Simulation summary

Q: What does r²SCAN+U give for NiYCsF6 (F-43m, #216)?
A: The highest magnetic moment on any atom is 1.78 μ_B, the saturation magnetisation μ_0M_s is 0.00 T and the min(E_non-FM) − E_FM is -1 meV per magnetic atom.

Task: estimate the r²SCAN+rVV10 result for KCuO2 (potassium cuprate(III)) (Cmcm, #63).
Answer: net magnetic moment μ 0.00 μB per atom

Q: What does r2SCAN give for Na2RbBO3 (Pmmn, #59)?
A: The volume is 15.1 A^3/atom.
As measured, it has a volume of 13.81 Å³/atom (diffraction).

Task: estimate the r2SCAN result for Zn4Pt7Na (I4/mmm, #139).
Answer: shear modulus μ 65 GPa and modulus of elasticity 175 GPa

Task: estimate the r2SCAN result for Sc3NiPt2Sn3 (P-62m).
Answer: density 9.28 g/cc, energy relative to the most stable decomposition products -12 meV per atom, E_coh per atom 5.17 eV per atom and DOS(E_F) 0.23 per eV per atom

Task: estimate the r²SCAN+U+rVV10 result for pyroxene MnNaGe2O6.
Answer: density 4.64 g/cc and energy relative to the most stable decomposition products -5 meV per atom

Task: estimate the r2SCAN result for TlHf3 (R3m, #160).
Answer: net magnetic moment μ 0.00 μB per atom

Q: What does LDA give for SnNiTe2 (R-3m, #166)?
A: The net magnetic moment μ is 0.00 μB per atom.

Task: estimate the r2SCAN result for Cd3K7Rb3O8 (Cm, #8).
Answer: density 3.87 g/cc and E_coh per atom 2.83 eV per atom

Task: estimate the PBE result for TaHfMnO6 (Fdd2, #43).
Answer: density 7.15 g/cc, energy relative to the most stable decomposition products 46 meV per atom and E_coh per atom 6.80 eV per atom

Q: What does r2SCAN give for TiFe3Ba4O12 (Cm, #8)?
A: The volume is 13.2 A^3/atom.

Q: What does r2SCAN give for Co2Ca (P63/mmc, #194)?
A: The formation energy per atom is 0.19 eV per atom.